- ZnSO4 [F-43m, #216]: GW (G0W0@r²SCAN) calculated E_gap 8.74 eV
- BaB12H12 [P31c]: r²SCAN calculated E_gap 6.26 eV
- Y2PS [R-3m, #166]: r²SCAN calculated E_gap 0.00 eV
- h-MnInO3 [P63cm, #185]: HSE06 calculated E_gap 2.47 eV
- GeP2 [Pbam]: HSE06 calculated E_gap 1.64 eV
- Ag3AuTe2 [Ibam, #72]: HSE06 calculated E_gap 0.00 eV; vs expt.: Ag3AuTe2 (cubic petzite, I4132): band gap 0.58 eV (powder, 300 K, UV-Vis-NIR diffuse reflectance)
- MnMo2Se4S2 [Cc, #9]: HSE06 calculated E_gap 0.56 eV
- Ca4AgGa [C2/c, #15]: r²SCAN calculated E_gap 0.00 eV
- ordered Ta0.75Nb0.25S2 [R-3m, #166]: HSE06 calculated E_gap 0.00 eV
- RaLa2MnS5 [I4/mcm, #140]: HSE06 calculated E_gap 2.24 eV
- UVB4 [Pbam, #55]: r²SCAN calculated E_gap 0.00 eV
- GaP3O9 [P21/c, #14]: HSE06 calculated E_gap 7.41 eV